Calculations on PbNaO2 (space group P4/mmm) with SevenNet-0 (machine-learned potential) (remark: without LO-TO splitting) yield a highest zone-center phonon of 368 cm⁻¹. Calculations on TiVCN (space group P4/mmm) with PET-MAD-S 1.6 (machine-learned potential) (remark: without LO-TO splitting) yield a highest zone-center phonon of 611 cm⁻¹. With SevenNet-l3i5 (machine-learned potential), we obtain for BaAg2ZrTe4 (space group Cmm2) (remark: without LO-TO splitting) a highest zone-center phonon of 231 cm⁻¹. With DFT (PBEsol), we obtain for hexagonal GaInO$_{3}$ (space group P6$_{3}$/mmc, hexagonal) (+3% axial strain in the [0001] direction) (remark: without LO-TO splitting) a highest zone-center phonon of 611 cm⁻¹. Calculations on Al$_{2}$Cu$_{5}$Ag (space group R$\bar{3}$m, rhombohedral) with EAM (force field) (remark: without LO-TO splitting) yield a highest zone-center phonon of 261 cm⁻¹. Calculations on zinc-blende InSb (space group F-43m) (-1% uniaxial strain along [001]) with DFT (PBE) (remark: without LO-TO splitting) yield a highest zone-center phonon of 167 cm⁻¹. As measured, unstrained InSb (zinc blende, F-43m) has a highest zone-centre phonon of 180 cm⁻¹ (Raman spectroscopy). Calculations on Nb$_{2}$BiLiO$_{6}$ (space group P4/mmm, tetragonal) with SevenNet-l3i5 (machine-learned potential) (remark: without LO-TO splitting) yield a highest zone-center phonon of 709 cm⁻¹. Calculations on CsCl-type ruthenium monoaluminide (external pressure of 12 GPa) with LAK (remark: without LO-TO splitting) yield a highest zone-center phonon of 348 cm⁻¹. With MACE-MPA-0 (machine-learned potential), we obtain for MgSnN2 (space group P3m1) (remark: without LO-TO splitting) a highest zone-center phonon of 631 cm⁻¹. With DFT (PBE), we obtain for BAlN2 (space group P-4m2) (remark: without LO-TO splitting) a highest zone-center phonon of 925 cm⁻¹. Calculations on Zr$_{2}$SiN$_{4}$ (space group R3m, rhombohedral) with SevenNet-0 (machine-learned potential) (remark: without LO-TO splitting) yield a highest zone-center phonon of 833 cm⁻¹. With EAM (force field), we obtain for Ni$_{7}$PdCoFe$_{3}$ (space group Pmm2, orthorhombic) (remark: without LO-TO splitting) a highest zone-center phonon of 301 cm⁻¹. Calculations on Ir$_{3}$Ta (space group Pm$\bar{3}$m, cubic) (cell parameters taken from CrIr$_{3}$) with MACE-MPA-0 (machine-learned potential) (remark: without LO-TO splitting) yield a highest zone-center phonon of 218 cm⁻¹. With r2SCAN meta-GGA, we obtain for MgLi$_{2}$Sb (space group P4/mmm, tetragonal) (remark: without LO-TO splitting) a highest zone-center phonon of 356 cm⁻¹. With MEAM (force field), we obtain for rock-salt titanium monocarbide (+3% biaxial strain in (111), no Poisson relaxation) (remark: without LO-TO splitting) a highest zone-center phonon of 697 cm⁻¹. Calculations on WNb (space group Cmmm, orthorhombic) (+1.5% axial strain in the [010] direction) with optB88-vdW (remark: without LO-TO splitting) yield a highest zone-center phonon of 226 cm⁻¹.